First-principles data

Within the study of a defect (r2SCAN, against HSE06's band edges), the hydrogen interstitial (H_i) in BeTe2Zn (Cmmm) is found to have a ΔHf of the defect at EF = E_VBM + Eg/2 in its most favorable growth limit of 1.48 eV.

Within PBE0, Al30GeMnO48 (P1) is found to have an atomic volume of 8 Å3/atom.

N7Si4Ta (F-43m) was studied in DFT (r2SCAN), where its formation energy from the elements equals -1.1 eV per atom.

Within r2SCAN+rVV10, RuSTe (P2_1/c) is found to have an atomic volume of 19 Å3/atom.

Within r2SCAN+rVV10, GaS (P42/m) is found to have an atomic volume of 34 Å3/atom. In experiments on GaS (P63/mmc), the volume is 21.57 Å³/atom (diffraction).

Within r2SCAN+D4, B2O6Te (P-1) is found to have an energy of exfoliation of 18.4 meV/Å² and an exfoliation energy excluding the vdW contribution of 6 meV/Å².

Within DFT (r2SCAN), CaHf2MgN4 (P2/c) is found to have a formation energy from the elements of -1.7 eV per atom.

Interstitial C in Er3Pt4 (R-3) was studied in DFT (r2SCAN) (remark: 4f moments left out), where its Eb of one added C atom equals -1.75 eV, its V(host + one C atom) − V(host) equals 8.5 Å³ and its Δμ_tot of the cell upon incorporation of a single C atom equals 0.00 Bohr magnetons.

Ag2Ge13O24 (Pm) was studied in DFT (r2SCAN), where its formation energy from the elements equals -1.6 eV per atom.

Within r2SCAN+rVV10, Cd3Sb2I6 (P-3m1) is found to have a theoretical min. direct gap of 1.33 eV.

Ba4O19Sb6 (Pn-3) was studied in hybrid DFT (HSE06), where its theoretical Eg equals 3.5 eV.

The (102) face of cadmium tin diphosphide chalcopyrite was studied in DFT (r2SCAN), where its surface formation energy equals 0.7 J/m2.

Within DFT (r2SCAN), CeN2Pm (R-3m) is found to have an atomic volume of 16 Å3/atom.

Within r2SCAN+rVV10, ZnWO4 (zinc tungsten oxide) (P2/c) is found to have a ρ of 8.00 g/cm^3, a decomposition energy (negative if stable) of -74 meV/atom and a cohesive energy per atom of 5.76 eV per atom. In the lab, it shows a density of 7.87 g/cm³.

Within DFT (r2SCAN), AlLu2Ru (Fm-3m) is found to have a net magnetic moment μ of 0.0 μB/atom.

Within the RPA on formation and cohesion (on r2SCAN's orbitals), SnTa2O6 (C2/c) is found to have an E_coh (RPA) of 6.49 eV per atom.